Calculated properties

YGe$_{3}$ (Cmcm), biaxial ε$_{∥}$ = +2.4%, (010) plane
functional: HISS
density of electronic states g(E) within roughly 0.2 eV on either side of the Fermi level: 0.272 states/eV per atom
strain energy: 12.73 meV per atom
average in-plane stress (tensile positive): 3.917 GPa

CsPbCO$_{3}$F (P-6m2)
functional: PBEsol0
remark: without LO-TO splitting
highest phonon wavenumber at q = 0 (without LO–TO splitting): 1493 cm^-1
experiment: highest zone-centre phonon 1407 cm⁻¹ (vibrational spectroscopy)

YScIn6 (P4/mmm)
functional: r2SCAN meta-GGA
phonon contribution to the basal-plane electrical resistivity at 300 K: 20.38 μΩ-cm
phonon-limited resistivity along the c axis at 300 K: 20.16 μΩ-cm
EPC constant λ: 0.526
electronic MFP λ$_{e}$ (T = 300 K): 6.168 nm

CuIn (P6$_{3}$/mmc)
functional: WC
lowest zone-center optical phonon frequency (negative if imaginary): 108.6 cm^-1

InGaAl2N3As (Pm)
functional: OFR2
cell volume per atom: 14.3 Å^3/atom

Te2O3F2 (P-1), +2% biaxial strain in the (001) plane
functional: BEEF-vdW
strain energy: 1.014 meV per atom
average in-plane stress (tensile positive): 0.774 GPa

MgHgZn$_{2}$S$_{4}$ (P-4m2)
functional: PET-OMAD-S+D3(BJ) (machine-learned potential)
lowest zone-center optical phonon frequency (negative if imaginary): 34.40 cm^-1

TiFe$_{3}$CoAu (R3m)
functional: r2SCAN meta-GGA
remark: doubtful
formation energy per atom: -0.15 eV/atom